Simulation summary

| formula | symmetry | system | functional | remark | result | lab value |
|---|---|---|---|---|---|---|
| Ga3AlP4 | Pmm2 | - | HSE06@PBE | - | computed energy band gap 2.3 eV | - |
| MgInAlO4 | R3m | +1% uniaxial strain along [1-100] | SevenNet-0 (machine-learned potential) | without LO-TO splitting | highest optical phonon frequency at Γ 670 cm^-1 | - |
| NbMoS2Se2 | P-6m2 | -3% biaxial strain in the (0001) plane | rev-vdW-DF2 | - | lattice parameter a 3.214 angstrom; lattice parameter c 12.66 angstrom; density 6.026 g/cm3; average nearest-neighbour interatomic distance 2.489 angstrom; shortest Nb–neighbor distance in the first coordination shell 2.454 angstrom; distance from Nb to its farthest first-shell neighbor 2.454 angstrom | - |
| Pb2SiC | P-6m2 | - | rev-vdW-DF2 | doubtful: it relaxed to a cell whose proportions differ from the given one's by over 8% | density of states N(E) averaged over approximately E_F ± 0.2 eV 0.774 states/eV per atom; Fermi-surface average of v_F 3.894 10⁵ m/s | - |
| CuAu-ordered GaAlAs2 | P-4m2 | - | DFT (LDA) | without LO-TO splitting | highest optical phonon frequency at Γ 373 cm^-1 | - |
| Sn4SSe3 | P4/mmm | - | PET-MAD-S 1.6 (machine-learned potential) | - | mean atomic volume 27 A^3/atom | - |
| fcc nickel | - | - | DFT-r2SCAN | - | bulk modulus B 217 GPa | bulk modulus 176 GPa (fcc, commercial purity) |
| HfZr2WF12 | R-3m | +0.75% uniaxial strain along [1-100] | DFT (LDA) | - | density of states N(E) averaged over approximately E_F ± 0.4 eV 0.511 states/eV per atom; E_strain 0.143 meV/atom; uniaxial stress (tension positive) 0.376 GPa | - |
| InB5N4P2 | Amm2 | at 4.5 GPa | GFN1-xTB (tight binding) | doubtful: it relaxed to a cell whose proportions differ from the given one's by over 8% | mean atomic volume 11 A^3/atom | - |
| CsGaOTe | Pmm2 | - | rSCAN | - | computed energy band gap 0.0 eV | - |
| IrAuZn2Ge2 | R3m | - | DFT-PBEsol | - | mean atomic volume 18 A^3/atom | - |
| ScCdInO4 | R3m | - | DFT-PBEsol | - | computed smallest valence-to-conduction band gap at the same k-point 1.273 eV | - |
| HfTiS4 | P-3m1 | -1% biaxial strain in the (0001) plane | GW (G₀W₀@PBE) | - | computed energy band gap 1.1 eV | - |
| MoReS4 | P-6m2 | - | DFT (LDA) | - | density of states N(E) averaged over approximately E_F ± 0.2 eV 0.600 states/eV per atom | - |
| In2GaAs2Sb | P3m1 | - | DFT (LDA) | - | formation energy per atom -0.2 eV atom⁻¹ | - |
| Ga2AlInAsP3 | Cm | - | DFT-HSE06 | - | computed energy band gap 2.0 eV | - |
| Pt2AgCu5 | Cmmm | +1.5% biaxial strain in the (010) plane | DFT-PBEsol | - | distance from Ag to its farthest first-shell neighbor 2.745 angstrom; strain component in the direction normal to (010) -2.116 % | - |
| In3P2As | Cc | - | DFT-PBE | doubtful: it includes the strain energy of another functional's geometry | formation energy per atom -0.2 eV atom⁻¹ | - |
| M'-yttrium tantalate | - | -1% biaxial strain in the (100) plane | AM05 | - | E_strain 2.115 meV/atom; average in-plane stress (tensile positive) -2.840 GPa | - |
| YRu3Si2 | P6/mmm | +1.5% biaxial strain in the (10-10) plane | DFT-PBEsol | - | lattice parameter c 3.677 angstrom; density 7.770 g/cm3; average nearest-neighbour interatomic distance 2.538 angstrom; shortest Si–neighbor distance in the first coordination shell 2.416 angstrom; distance from Si to its farthest first-shell neighbor 2.432 angstrom; strain component in the direction normal to (10-10) -1.367 % | - |
| Cs2Pb2Cl3Br3 | P-4m2 | at 1 GPa | DFT-r2SCAN | - | mean atomic volume 38 A^3/atom | - |
| Ga5PAs4 | R3m | -1% biaxial strain in the (0001) plane | GFN1-xTB (tight binding) | - | mean atomic volume 23 A^3/atom | - |
| Rb2Pd3Te4 | Fddd | - | DFT-HSE06 | - | computed energy band gap 1.2 eV | - |
| YGaN2 | R-3m | - | WC | - | computed smallest valence-to-conduction band gap at the same k-point 1.892 eV | - |
| Ti8CN7 | Cmmm | +2% biaxial strain in the (001) plane | DFT-r2SCAN | - | density of states N(E) averaged over approximately E_F ± 0.4 eV 0.404 states/eV per atom; E_strain 14.68 meV/atom; average in-plane stress (tensile positive) 12.00 GPa | - |
| NdO | Fm-3m | - | DFT-PBE | - | mean atomic volume 16 A^3/atom | - |
| ZrSi2N4 | Pm | - | PBE0@PBE | - | computed energy band gap 4.2 eV | - |
| AuAg9InSn | P4mm | +2% uniaxial strain along [001], other dimensions held | DFT-PBEsol | - | density of states N(E) averaged over approximately E_F ± 0.4 eV 0.292 states/eV per atom; E_strain 2.754 meV/atom; uniaxial stress (tension positive) 2.382 GPa | - |
| Ce2ZrO6 | P-3m1 | +1.6% biaxial strain in the (0001) plane | DFT-PBE | - | computed smallest valence-to-conduction band gap at the same k-point 1.713 eV | - |
| CdZnSe2 | R3m | - | PBE0@PBE | - | computed smallest valence-to-conduction band gap at the same k-point 2.290 eV | CdZnSe2 (alloy, F-43m): band gap 2.1 eV (experimental value quoted from Adachi's 2009 compilation) |
| TaMoS4 | - | ultrathin sheet, +3% biaxial strain in its plane | DFT-PBE | - | average nearest-neighbour interatomic distance 2.460 angstrom; out-of-plane distance between the outermost atoms 3.062 angstrom; shortest Mo–neighbor distance in the first coordination shell 2.457 angstrom; distance from Mo to its farthest first-shell neighbor 2.457 angstrom | - |
| Cr3Si-type Nb3Sb | - | -2% biaxial strain in the (111) plane | DFT-r2SCAN | - | density of states N(E) averaged over approximately E_F ± 0.2 eV 0.501 states/eV per atom; E_strain 13.80 meV/atom; average in-plane stress (tensile positive) -6.263 GPa | - |